Simulation summary

MgAl2O4 (magnesium aluminate) [R3m] by rigid-ion Morse (force field) => atomic volume 9.3 Å3/atom; vs experimental value: MgAl2O4 (Fd-3m): volume = 9.87 Å³/atom (diffraction)
TbYNi4 [F-43m], (001) in-plane biaxial strain of +2% by PET-OMat-S (machine-learned potential) => strain energy Es 5.540 meV per atom, avg. in-plane stress (+ = tension) 2.816 GPa
Cu [Fm-3m], +3% biaxial strain in the (110) plane by WC => average DOS within approximately ±0.2 eV of the Fermi level 0.312 states/eV per atom, average Fermi velocity 10.77 10⁵ m/s
yavapaiite-type BaMoP2O8, ε_[001] = -2%, uniaxial by DFT (PBEsol) => atomic volume 14.1 Å3/atom; vs experimental value: unstrained BaMoP2O8 (C2/m): volume = 14.06 Å³/atom (diffraction)
ZrTiSi2 [Pmn21], ε_[010] = -4.5%, uniaxial by r2SCAN meta-GGA (remark: doubtful: the average over energy may be far from the value at the Fermi level itself, and can even change the other way) => average DOS within approximately ±0.2 eV of the Fermi level 0.268 states/eV per atom
CdPb5O6, sheet, +1% in-plane uniaxial strain perpendicular to the shortest lattice vector by PW91 => theoretical smallest direct gap 2.301 eV
Ba3ZrSn2O9 [P4/mmm], external pressure of 8 GPa by LAK => theoretical smallest direct gap 3.538 eV
Y3Sc3InN7 [R3m], (0001) in-plane biaxial strain of +1.5% by DFT (PBEsol) => ε⊥ (normal to the (0001) plane) -0.786 %
PtCu3Al [R3m] by PET-OMat-S (machine-learned potential) => atomic volume 13.4 Å3/atom
LiCoOSe [R3m] by DFT (PBEsol) (remark: doubtful) => mean electronic dielectric constant ε∞ 12.74, isotropically averaged refractive index n(λ → ∞) 3.569
BAs (boron arsenide) [F-43m], lattice parameters set to BP values by r2SCAN meta-GGA => theoretical energy gap 1.19 eV; vs experimental value: unstrained BAs (F-43m): band gap = 1.8 eV (approximate value)
Ga2Ge2Te5 [P-3m1] by DFT-LDA => average DOS within approximately ±0.2 eV of the Fermi level 0.437 states/eV per atom
RuCo3Si8 [C2/m], external pressure of 4.5 GPa by DFT (PBEsol) => atomic volume 12.9 Å3/atom
CPb3 [P-4m2] by PET-OMat-S (machine-learned potential) => atomic volume 28.6 Å3/atom
Co2Ge (dicobalt germanide) [Pnma] by r2SCAN meta-GGA => theoretical energy gap 0.00 eV; vs experimental value: Co2Ge (hexagonal, P63/mmc): band gap = 0 eV (metallic, no gap)
TiSi2GeO8 [P-1], lattice parameters set to SnSi2GeO8 values by LDA+U => hole eff. mass (directional harmonic avg.) 1.470 m₀
Ge4Se3Te [Pm], (001) in-plane biaxial strain of -1.2% by r2SCAN+rVV10 => distance from Te to its farthest first-shell neighbor 2.780 angstrom, ε⊥ (normal to the (001) plane) 0.717 %
LuScSi2O7 [C2], external pressure of 2 GPa by SevenNet-0+D3(BJ) (machine-learned potential) => atomic volume 11.9 Å3/atom
Ti2PtAu [P4/mmm] by RPBE (remark: doubtful) => average Fermi velocity 3.070 10⁵ m/s
CuAu-ordered InGaSb2 [P-4m2] by r2SCAN meta-GGA => atomic volume 32.0 Å3/atom
CoFe [Pm-3m], ε_[111] = +1%, uniaxial by DFT-LDA => average DOS within approximately ±0.2 eV of the Fermi level 0.836 states/eV per atom, near-EF spin polarization -68.20 %, maximum site-projected spin moment 2.572 μ_B, strain energy Es 1.038 meV per atom, uniaxial stress (+ tensile, − compressive) 3.717 GPa; vs experimental value: unstrained CoFe (ordered CsCl type, Pm-3m): ordered moment = 3.05 μB (for Fe, approximate)
TiCrC2 [R-3m] by DFT (PBEsol) => atomic volume 8.9 Å3/atom
rutile tin dioxide [P42/mnm], ε_[100] = +1.5%, uniaxial by GW (G0W0@PBE) => theoretical smallest direct gap 2.477 eV; vs experimental value: unstrained SnO2 (tetragonal, P42/mnm): band gap = 3.54 eV (300 K)
BaPbHf2O6 [Pmm2], ε_[001] = +2.4%, uniaxial by SCAN => theoretical smallest direct gap 4.229 eV
CoPt2NiGe4 [Pm] by r2SCAN meta-GGA => average DOS within approximately ±0.2 eV of the Fermi level 0.355 states/eV per atom
HgTe [P3221], +2.25% biaxial strain in the (0001) plane by PBE+D3 => lowest zone-center optical phonon frequency (negative if imaginary) 25.20 cm-1
L21 MnCo2Ge, external pressure of 8 GPa by DFT (PBEsol) => magnetic moment per atom 1.25 μB/atom; vs experimental value: MnCo2Ge (Fm-3m) at ambient pressure: saturation moment per atom = 1.245 μB (5 K, SQUID magnetometry)
GeSiCSn [P3m1], (0001) in-plane biaxial strain of -1% by DFT (PBEsol) => ε⊥ (normal to the (0001) plane) 0.298 %
Mg5In3 [P3m1] by DFT (PBEsol) => average DOS within approximately ±0.2 eV of the Fermi level 0.427 states/eV per atom
Sn3SSe5 [R3], +1.5% biaxial strain in the (0001) plane by PBE+D3(BJ) => unit cell dimension a 6.701 angstrom, lattice constant c 17.62 angstrom, crystallographic density Dx 5.694 g cm⁻³, mean NN distance 2.686 angstrom, min. Sn–1NN distance 2.625 angstrom, distance from Sn to its farthest first-shell neighbor 2.752 angstrom
InAu7O4 [C2/m] by r2SCAN meta-GGA => polycrystalline shear modulus in the Voigt-Reuss-Hill approximation 4.80 GPa, Hill-averaged Young's modulus 14.11 GPa, VRH Poisson's ratio 0.471, longitudinal wave speed cL in a polycrystal 2.734 km/s, vt (polycrystal) 0.643 km/s
Sr2SnMnO6 [P4/mmm] by PET-OMat-S (machine-learned potential) (remark: not the ground state) => polycrystalline shear modulus in the Voigt-Reuss-Hill approximation 88.44 GPa, Hill-averaged Young's modulus 217.4 GPa, elastic constant C11 254.5 GPa, elastic constant C12 71.44 GPa, elastic constant C13 69.67 GPa, elastic constant C33 274.7 GPa